Simulation summary

At the r2SCAN+rVV10 level, Y2BiO5 in P21/c shows a volume of 14.3 Å³ per atom.

According to r2SCAN+U, Sr3VO5 in Pcca has a volume of 14.2 Å³ per atom.

At the r2SCAN level, YBi2OsO7 in Amm2 shows a volume of 13.8 Å³ per atom.

At the r2SCAN+rVV10 level, TaSe in P2_1/m shows a volume of 20.4 Å³ per atom.

According to r2SCAN+rVV10, MgGe2Bi2 in I4_1/amd has a volume of 31.6 Å³ per atom.

At the r2SCAN+rVV10 level, LaHfO2(AsO4) in P-1 shows a volume of 13.1 Å³ per atom.

At the r2SCAN+U level, ZrTi2O5 in C2/m shows a volume of 12.3 Å³ per atom.

According to r2SCAN, aluminum(III) oxide in Pbcn has a volume of 8.3 Å³ per atom. Experimentally, Al2O3 (R-3c) has a volume of 8.48 Å³/atom (diffraction).

At the r2SCAN+rVV10 level, RbKAuBi in Pnma shows a volume of 36.2 Å³ per atom.

At the r2SCAN level, antiperovskite Mn3ZnN in Pm-3m shows a volume of 12.2 Å³ per atom. Experimentally, it has a volume of 11.88 Å³/atom (diffraction).

According to r2SCAN, Sc6Ir2B in P4/mmm has a volume of 18.7 Å³ per atom.

At the r2SCAN+rVV10 level, HfC2O5 in P-1 shows a volume of 12.2 Å³ per atom.

According to r2SCAN, Hf2Mn3Ge in R-3m has a volume of 15.8 Å³ per atom.

According to r2SCAN, Hf2VN4 in Cmcm has a volume of 11.3 Å³ per atom.

According to r2SCAN, ZrNbO4 in P-1 has a volume of 11.4 Å³ per atom.

According to r2SCAN, Zn3(PO4)2 in P-1 has a volume of 11.1 Å³ per atom. Experimentally, Zn3(PO4)2 (C2/c) has a volume of 12.80 Å³/atom (diffraction).

At the r2SCAN+rVV10 level, Ni3BiN in P63/mmc shows a volume of 12.9 Å³ per atom.

At the r2SCAN level, ZrNiCu in Cmcm (no spin) shows a volume of 14.7 Å³ per atom.

According to r2SCAN+rVV10, boron bismuthide in P-1 has a volume of 21.2 Å³ per atom.

According to r2SCAN, Zr5B3 in I4/mcm has a volume of 15.8 Å³ per atom.

According to r2SCAN, CaAu3BiF2 in P4mm has a volume of 18.6 Å³ per atom.

At the r2SCAN level, Ba2MoN2 in P-6 shows a volume of 27.0 Å³ per atom.

At the r2SCAN+rVV10 level, YSiF7 in Pmmn shows a volume of 11.0 Å³ per atom.

At the HSE06 level, Tl2CuF6 in I-4m2 shows a volume of 17.4 Å³ per atom.

According to r2SCAN+U, MnFeO(PO4) in C2/c has a volume of 11.5 Å³ per atom.

According to r2SCAN+rVV10, RePdP2 in Pnma has a volume of 15.6 Å³ per atom.

At the r2SCAN level, NaSrAs in P4/nmm shows a volume of 27.4 Å³ per atom. In the lab, NaSrAs (P-62m) shows a volume of 27.04 Å³/atom (diffraction).

According to r2SCAN, AlGe4 in R-3m has a volume of 22.4 Å³ per atom.

At the r2SCAN level, Ba2In2SnN4 in P-1 shows a volume of 23.6 Å³ per atom.

According to r2SCAN, Dy2ScGe2 in P4/mbm has a volume of 22.7 Å³ per atom.

According to r2SCAN, Ta2Fe6C in I4/mmm has a volume of 12.6 Å³ per atom.

At the r2SCAN level, NbMoC2 in R-3m shows a volume of 10.7 Å³ per atom.